Calculated properties

DFT-PBEsol predicts that Al2B3P5(010) surface (No. 8) (5.1 Å film) has an E_surf of 1.16 J/m².

LDA (VWN) gives alpha-PbO2-type germania a calculated electronic band gap of 1.86 eV. Experimentally, GeO2 (rutile, P42/mnm) has a band gap of 4.68 eV (10 K, optical absorption).

DFT-PBE predicts that a neutral molybdenum vacancy (V_Mo) in WMoO6 (No. 99) (32-atom cell) (remark: doubtful) has a largest on-site spin moment of 2.000 μB.

DFT-PBEsol predicts that Si substituting for Al (site 2 of 2) in GaAlO3 (R3) (1 in 8) has a substitution energy of 3.07 eV.

DFT-PBE predicts that a neutral bromine vacancy (V_Br) in K3Cl2Br (No. 164) (36-atom cell, from the pure elements) has a ΔEf of 4.11 eV.

DFT-PBEsol predicts that ZrBaPI(11-20) surface (No. 160) (8.1 Å film) has a work function Φ of 2.28 eV.

DFT-r2SCAN predicts that Ge2PBr (No. 31) (remark: doubtful: the k-points may have missed a band edge, or a crossing of bands) has an effective mass of electrons of 0.54 mₑ.

MACE-MPA-0 (machine-learned potential) gives Hf4Sn2SiGeO16 (P-4m2) a ΔHf of -2.76 eV/atom.

DFT-PBE predicts that a neutral tellurium vacancy (V_Te) (next to 2 Ti and 1 Zr) in a sheet of ZrTiPTe2 (20-atom cell, from the pure elements) has a ΔEf of 1.78 eV.

WC predicts that Nb2TiHfGe8 (No. 21) has a ΔHf of -0.47 eV/atom.

LDA+SOC gives AcH2 (actinium dihydride) (No. 225) a DOS within ~0.2 eV of EF of 0.301 states/eV per atom and an average electron speed at the Fermi level of 5.649 10⁵ m/s.

DFT-r2SCAN gives NaRbO2 (No. 59) a D_calc of 3.366 g cm⁻³, a ⟨dNN⟩ of 2.063 Å, an a of 3.833 Å, a lattice parameter b of 5.439 Å, a c lattice constant of 19.95 Å and a mean Na–neighbor distance (6 nearest neighbors) of 2.454 Å.

DFT-PBEsol predicts that a neutral Cu interstitial in LiNbF6 (R-3) (under -2% of biaxial strain in the (0001) plane ({111} on the underlying cubic axes), 32-atom cell) has a calculated width of the largest electronic gap close to EF of 1.335 eV and a calculated HOMO-LUMO energy gap ΔEHL of 0.023 eV.

DFT-PBE predicts that TiSi (titanium monosilicide) (No. 65) (remark: doubtful: it includes the strain energy of another functional's geometry) has a ΔHf of -0.52 eV/atom. Experimentally, TiSi (orthorhombic, Pnma) has a formation enthalpy of -39.2 kcal/mol.

PBE+D3(BJ) predicts that ZrHf2S2Se4 (No. 156) has an a of 3.687 Å and a c lattice constant of 17.88 Å.

DFT-PBEsol predicts that a 2D slab of Hf4TiZrS12 has a ⟨dNN⟩ of 2.488 Å, a thickness d from the bottommost to the topmost atom of 2.920 Å, an a of 7.141 Å, a lattice parameter b of 9.417 Å, a mean Zr–neighbor distance (6 nearest neighbors) of 2.542 Å and a mean Ti–neighbor distance (6 nearest neighbors) of 2.438 Å.

DFT-PBE gives a neutral native oxygen interstitial (O_i) in AlInMnO4 (No. 74) (28-atom cell, from the pure elements) (remark: not the ground state; doubtful: it includes the strain energy of another functional's geometry) a ΔEf of 1.68 eV.

DFT (LDA) predicts that the (110) surface of Cs2HgO2 (I4/mmm) (6.4 Å film) has an E_vac − E_VBM of 3.67 eV.

DFT-r2SCAN predicts that the (0001) surface of delta-Pd2Al3 (P-3m1) (5.2 Å film) (remark: doubtful: it includes the strain energy of another functional's geometry) has an E_surf of 1.52 J/m².

RPBE predicts that Ga3Li2NaS3Se3 (No. 157) has an effective mass of electrons of 0.42 mₑ.

DFT-PBE predicts that GaInN2(11-20) surface (No. 156) (8.5 Å film) has an E_surf of 1.19 J/m².

DFT-PBEsol gives TiZrSi2(010) surface (No. 26) (5.2 Å film) a DOS within ~0.2 eV of EF of 1.245 states/eV per atom.

DFT-PBE predicts that nickel replacing gold (Ni_Au) (next to 2 Cu, 3 In and 3 Sn) in SnIn3Cu2Au2 (No. 156) (12.5% Ni) has a DOS within ~0.4 eV of EF of 0.382 states/eV per atom.

rev-vdW-DF2 gives sphalerite zinc telluride an average volume per atom of 29.5 A^3/atom. Measurements on it find a volume of 28.08 Å³/atom (diffraction).